Computed values

Task: estimate the DFT (PBEsol) result for orthorhombic IrNbSi (No. 62).
Answer: mass per unit volume 11.85 g/cm^3, average nearest-neighbor distance 2.485 Å, lattice parameter along the a axis 6.394 Å, unit-cell edge length b 3.781 Å, c 7.263 Å and mean bond length between the Nb site and its 15 nearest neighbours 2.947 Å
Measurements on it find a = 6.413, b = 3.795, c = 7.277 Å (diffraction, on the paper's own axes).

Q: What does DFT (PBE) give for PbAl2ZrO6 (P-3m1)?
A: The mass per unit volume is 5.941 g/cm^3, the average nearest-neighbor distance is 1.945 Å, the lattice parameter along the a axis is 3.492 Å, the c is 11.87 Å and the mean bond length between the Zr site and its 8 nearest neighbours is 2.206 Å.

Task: estimate the DFT (PBE) result for antifluorite Na2Te.
Answer: mass per unit volume 2.933 g/cm^3, average nearest-neighbor distance 3.172 Å, lattice parameter along the a axis 7.326 Å and mean bond length between the Na site and its 4 nearest neighbours 3.172 Å
When it is measured, the density is 2.9 g/cm³ and a = 7.31 Å (fluorite, X-ray diffraction).

Task: estimate the r2SCAN meta-GGA result for monoclinic PbSiGe2 (No. 6) (P1 order with 67% unlike pairs).
Answer: mass per unit volume 6.074 g/cm^3, average nearest-neighbor distance 2.514 Å, lattice parameter along the a axis 4.157 Å, unit-cell edge length b 4.155 Å, c 6.023 Å and β angle of the conventional unit cell 90.03 °

Task: estimate the DFT (PBEsol) result for tetragonal PbRuSr2O6 (No. 123).
Answer: mass per unit volume 6.975 g/cm^3, average nearest-neighbor distance 2.159 Å, lattice parameter along the a axis 4.084 Å, c 8.271 Å and mean bond length between the Ru site and its 6 nearest neighbours 2.004 Å

Task: estimate the r2SCAN meta-GGA result for cubic NbWSrKO6 (No. 216).
Answer: mass per unit volume 6.535 g/cm^3, average nearest-neighbor distance 2.145 Å, lattice parameter along the a axis 7.977 Å and mean bond length between the Sr site and its 12 nearest neighbours 2.821 Å

Q: What does DFT-LDA give for rhombohedral MoW (No. 166)?
A: The mass per unit volume is 14.93 g/cm^3, the average nearest-neighbor distance is 2.676 Å, the lattice parameter along the a axis is 2.951 Å, the c is 12.38 Å and the d_min(W–any atom) is 2.676 Å.

Task: estimate the r2SCAN meta-GGA result for rhombohedral PtGeSTe (No. 160).
Answer: mass per unit volume 8.809 g/cm^3, average nearest-neighbor distance 2.646 Å, lattice parameter along the a axis 3.889 Å, c 18.45 Å and mean bond length between the Pt site and its 3 nearest neighbours 2.611 Å

Task: estimate the DFT (PBEsol) result for Al5Ga3 (C2/m).
Answer: mass per unit volume 4.257 g/cm^3, average nearest-neighbor distance 2.793 Å, unit-cell edge length b 5.652 Å, c 5.586 Å, β angle of the conventional unit cell 122.3 ° and mean bond length between the Al site and its 12 nearest neighbours 2.876 Å

Q: What does DFT (PBE) give for ideal β-cristobalite GeO2?
A: The mass per unit volume is 2.716 g/cm^3.
In experiments on GeO2 (phase not stated), the density is 4.25 g/cm³.

Task: estimate the DFT (PBEsol) result for tetragonal ZrNbSi2O8 (No. 115).
Answer: mass per unit volume 5.171 g/cm^3, average nearest-neighbor distance 1.886 Å, lattice parameter along the a axis 3.350 Å, c 10.54 Å and mean bond length between the Si site and its 4 nearest neighbours 1.848 Å

Q: What does DFT (PBE) give for face-centered cubic Al?
A: The mass per unit volume is 2.719 g/cm^3, the average nearest-neighbor distance is 2.856 Å, the lattice parameter along the a axis is 4.039 Å and the mean bond length between the Al site and its 12 nearest neighbours is 2.856 Å.
As measured, it has a density of 2.7 g/cm³ (cubic, 293 K) and a = 4.05 Å (fcc, 298 K, X-ray diffraction).

Task: estimate the DFT (PBEsol) result for tetragonal PdLaSb2 (No. 129).
Answer: mass per unit volume 8.175 g/cm^3, average nearest-neighbor distance 2.959 Å, lattice parameter along the a axis 4.472 Å, c 9.930 Å and mean bond length between the Pd site and its 8 nearest neighbours 2.923 Å

Q: What does DFT (PBEsol) give for orthorhombic TiPbO3 (No. 38)?
A: The mass per unit volume is 8.151 g/cm^3, the average nearest-neighbor distance is 1.988 Å, the lattice parameter along the a axis is 3.892 Å, the unit-cell edge length b is 5.586 Å, the c is 5.680 Å and the mean bond length between the Ti site and its 6 nearest neighbours is 1.988 Å.
Experiment gives TiPbO3 (P4mm) a density of 7.9 g/cm³ (single crystal).

Task: estimate the r2SCAN meta-GGA result for hexagonal RuMoNb2Ta2N6 (No. 174).
Answer: mass per unit volume 10.14 g/cm^3, average nearest-neighbor distance 2.059 Å, lattice parameter along the a axis 5.179 Å, c 5.846 Å and mean bond length between the Ru site and its 6 nearest neighbours 2.195 Å

Q: What does DFT (PBE) give for tetragonal ZnN2 (No. 139)?
A: The mass per unit volume is 2.370 g/cm^3, the average nearest-neighbor distance is 1.383 Å, the lattice parameter along the a axis is 5.288 Å, the c is 4.681 Å and the mean bond length between the Zn site and its 10 nearest neighbours is 3.209 Å.

Q: What does DFT (PBE) give for tetragonal TiSnMg2O6 (No. 99)?
A: The mass per unit volume is 3.776 g/cm^3, the average nearest-neighbor distance is 1.934 Å, the lattice parameter along the a axis is 5.298 Å, the c is 4.875 Å and the mean bond length between the Mg site and its 12 nearest neighbours is 2.733 Å.

Q: What does DFT (PBEsol) give for Ba3NAs (Pm-3m)?
A: The mass per unit volume is 5.291 g/cm^3, the average nearest-neighbor distance is 2.922 Å, the lattice parameter along the a axis is 5.397 Å and the mean bond length between the As site and its 12 nearest neighbours is 3.816 Å.

Q: What does DFT (PBEsol) give for rhombohedral Ta2Si3C5 (No. 160)?
A: The mass per unit volume is 7.141 g/cm^3, the average nearest-neighbor distance is 1.948 Å, the lattice parameter along the a axis is 3.173 Å, the c is 40.49 Å and the mean bond length between the Ta site and its 4 nearest neighbours is 2.059 Å.

Task: estimate the DFT (PBE) result for rhombohedral Ta4Si3 (No. 160).
Answer: mass per unit volume 10.97 g/cm^3, average nearest-neighbor distance 2.549 Å, lattice parameter along the a axis 3.537 Å, c 33.86 Å and mean bond length between the Si site and its 6 nearest neighbours 2.558 Å

Q: What does PBE+D3(BJ) give for rhombohedral InAgNF (No. 160)?
A: The mass per unit volume is 7.204 g/cm^3, the average nearest-neighbor distance is 2.339 Å, the lattice parameter along the a axis is 3.419 Å, the c is 17.47 Å and the mean bond length between the Ag site and its 3 nearest neighbours is 2.554 Å.

Task: estimate the DFT-LDA result for rhombohedral BeGeBi2 (No. 160).
Answer: mass per unit volume 7.765 g/cm^3, average nearest-neighbor distance 2.550 Å, lattice parameter along the a axis 4.232 Å, c 20.66 Å and mean bond length between the Bi site and its 4 nearest neighbours 2.610 Å

Task: estimate the DFT (PBE) result for orthorhombic Ru3CoHf2Si4 (No. 21).
Answer: mass per unit volume 9.184 g/cm^3, average nearest-neighbor distance 2.449 Å, lattice parameter along the a axis 5.647 Å, unit-cell edge length b 9.428 Å, c 5.648 Å and mean bond length between the Ru site and its 4 nearest neighbours 2.339 Å

Task: estimate the DFT (PBE) result for rhombohedral Ga2PSb (No. 166).
Answer: mass per unit volume 5.859 g/cm^3, average nearest-neighbor distance 2.663 Å, lattice parameter along the a axis 3.719 Å, c 20.74 Å and mean bond length between the Ga site and its 6 nearest neighbours 2.769 Å